First-principles data

magnesium lanthanum yttrium oxide Mg2La3YO8 (Amm2) | DD-r2SCANH | computed E_g^dir: 4.888 eV | median energy of optical transitions: 10.33 eV
Ge2ZrSnO6 (P4/mmm) | LAK | computed E_g^dir: 1.957 eV
copper zinc tin selenide (Cu2ZnSnSe4) (I-42m), +6.75% shear strain between [110] and [001] | HSE06 hybrid DFT | computed E_g^dir: 0.517 eV; vs measured: unstrained Cu2ZnSnSe4 (I-4): band gap = 1.0 eV (direct)
C6H5NO3 (P2_1/m), at 4 GPa | HSE06+D3 | computed E_g^dir: 3.828 eV | orientationally averaged effective hole mass (harmonic average): 1.451 m_e
MgAl2S4 (R-3m) | r2SCAN+D3(BJ) | computed E_g^dir: 2.844 eV; vs measured: MgAl2S4 (Pnma): band gap = 4.14 eV (single crystal, 300 K, optical energy gap)
calcium nickel nitride Ca2NiN2 (C2/m), +1% uniaxial strain along [010], other dimensions held | HISS (remark: doubtful) | computed E_g^dir: 0.899 eV
lithium cadmium gallium selenide LiCd2GaSe4 (I-4) | PBEsol+SOC | computed E_g^dir: 1.117 eV
platinum palladium sulfide Pt5PdS12 (C2/m) | r2SCAN+rVV10 | computed E_g^dir: 0.897 eV
C6H4ClNO (P2_1), at 1.5 GPa | M06-HF | computed E_g^dir: 9.161 eV
Zr3TiS8 (R-3m), at 2 GPa | DFT (PBEsol) | computed E_g^dir: 0.257 eV
hexagonal-diamond Ge (P63/mmc), +3% shear strain between [0001] and [1-100] | r2SCAN meta-GGA (remark: doubtful: the gap is so narrow that the bands may be crossed or inverted) | computed E_g^dir: 0.019 eV
GeSc2S2Te2 (Imm2), +1.5% uniaxial strain along [010] | PBE0 | computed E_g^dir: 1.351 eV
SbScO3 (R3m) | r2SCAN meta-GGA | computed E_g^dir: 3.989 eV
Ta2Se5 (Pmmn) | rVV10 | computed E_g^dir: 0.842 eV
Mg2AsP7 (P1), -2% uniaxial strain along [001] | HSE06 hybrid DFT | computed E_g^dir: 1.176 eV | strain energy per atom: 3.069 meV/atom | uniaxial stress σ (positive in tension): -2.431 GPa
GeH2Cl2 (C2/m) | r2SCAN+rVV10 | computed E_g^dir: 3.346 eV